Simulation summary

cubic Laves phase GdAl$_{2}$ / BEEF-vdW / spin magnetic moment μ$_{S}$ on the gadolinium atom: 7.14 μB
K2Sn2S5 in C2/c / RPBE / calculated bandgap: 1.38 eV; vs observed: band gap 2.36 eV (monoclinic)
B2 TmZn / PBE0 / bulk modulus: 69 GPa; vs observed: bulk modulus 70.7 GPa (300 K)
CsCl-type CsI in Pm-3m / revTPSS / atomic volume: 49.1 Å³/atom; vs observed: volume 47.62 Å³/atom (diffraction)
NaCl-type YbAs / GGA-PBEsol / spin magnetic moment μ$_{S}$ on the ytterbium atom: 0.00 μB; vs observed: ordered moment 0.82 μB (for Yb)
B1 CsH / AM05 / atomic volume: 32.8 Å³/atom; vs observed: volume 32.40 Å³/atom (diffraction)
VCl$_{3}$ in R$\bar{3}$, no. 148 / SCAN (remark: in its own antiferromagnetic order) / net magnetization: 0.00 μB per atom
monoclinic MoO$_{2}$ in P2$_{1}$/c, no. 14 / SCAN / atomic volume: 10.9 Å³/atom; vs observed: volume 10.83 Å³/atom (diffraction)